compound  space group  case  observed  functional  remark  electron affinity (EA) [eV]
ScGaN2(11-20) surface  P3m1, #156  d_slab = 6.8 Å  -  SCAN  -  2.39
monoclinic gallium sesquioxide(100) surface  -  d_slab = 11.9 Å  electron affinity = 4 eV (single crystal, (100) face, photoemission spectroscopy)  HSE06@PBE  -  4.44
Bi4O4Cl3Br  Amm2  sheet, 1 layer  -  PBE+D3  -  4.69
CdAs  Pbca  (010) surface, 3.9 Å film  -  PBEsol  -  3.79
LiNO2(110) surface  Imm2, #44  d_slab = 13.9 Å  -  HSE06@PBE  -  3.55
CdZnSeTe(11-20) surface  P3m1, #156  d_slab = 4.3 Å  -  PBE  -  3.31
low quartz (silicon(IV) oxide)  -  (10-10) surface plane, d_slab = 7.1 Å  SiO2 (amorphous): electron affinity = 0.9 eV (300 K, approximate)  HSE06  doubtful: the cell's symmetry or starting geometry may have kept it from a lower structure  4.74
Sn3Ge2S7Se3  -  two-dimensional (2D) nanosheet  -  PBE  doubtful  5.46
wurtzite indium mononitride(10-10) surface  -  d_slab = 9.2 Å  InN (P63mc): electron affinity = 5.8 eV  PBEsol  -  4.85
gamma-indium(II) selenide  -  two-dimensional (2D) nanosheet, thickness of 3 layers  InSe (layered, R3m): electron affinity = 4.45 eV (few layers)  rev-vdW-DF2  -  4.96
monoclinic hafnium(IV) oxide(001) surface  -  d_slab = 7.8 Å  HfO2 (phase not stated): electron affinity = 2.7 eV  PBE  -  2.99
In3Se2S  Cm  sheet, 1 layer  -  rev-vdW-DF2  -  4.56